Simulation summary

Ag₂GeS₃ (Cmc2₁) by r²SCAN+rVV10 -> shear modulus 13 GPa, Young's modulus E 37 GPa
PtSi₁₁Y₁₆ (P4̄) by r2SCAN meta-GGA -> magnetic moment per atom 0.00 μB/atom
Mg3Hf5O13 (P-1), (001) surface by r2SCAN meta-GGA -> IP 6.98 eV
Ir2Zn2B (Immm), (100) surface by r2SCAN meta-GGA -> surface formation energy 1.16 J/m²
AlP (Pbam) by r2SCAN meta-GGA -> shear modulus 47 GPa, Young's modulus E 120 GPa
AgCaP (P6₃/mmc) by DFT (PBEsol) -> volume 20.2 Å³/atom; vs lab value: AgCaP (P-62m): volume 19.93 Å³/atom (diffraction)
W2SiSe6 (Aem2), interstitial H by r²SCAN+rVV10, against HSE06's band edges -> donor ionization energy ΔE_D from the conduction band edge 0.95 eV, acceptor charge transition level referenced to the VBM 1.06 eV, depth ΔE of the deepest defect level from the closer of E_c and E_v 0.95 eV, H⁺ interstitial formation energy at the valence band edge 0.66 eV
Ac₃NSb₂ (Pnma) by r2SCAN meta-GGA -> enthalpy of formation -1.46 eV atom⁻¹
Hf₃Ir₂Sb₄Zn (I4̄2d) by r2SCAN meta-GGA -> volume 20.5 Å³/atom
Cd₃Cs₂S₃Te (Pna2₁) by r²SCAN+rVV10 -> bulk modulus 25 GPa
CoPd7 (I4/mmm), (001) surface by RPBE -> surface formation energy 1.23 J/m²
O₄SiV₂ (Fd3̄m) by r²SCAN+U -> shear modulus 109 GPa, Young's modulus E 278 GPa
AlFe₄HSiTi₂ (Pmmm), (100) facet, treated as non-magnetic by DFT (PBEsol) -> surface formation energy 2.65 J/m²
FLaMgO₄Si (C2/c) by r²SCAN+rVV10 -> magnetic moment per atom 0.00 μB/atom
YS₂ (yttrium disulfide) (P2₁/c) by r2SCAN meta-GGA -> magnetic moment per atom 0.00 μB/atom
GeNa₂Te₄Zn (I4̄) by r2SCAN meta-GGA -> volume 33.6 Å³/atom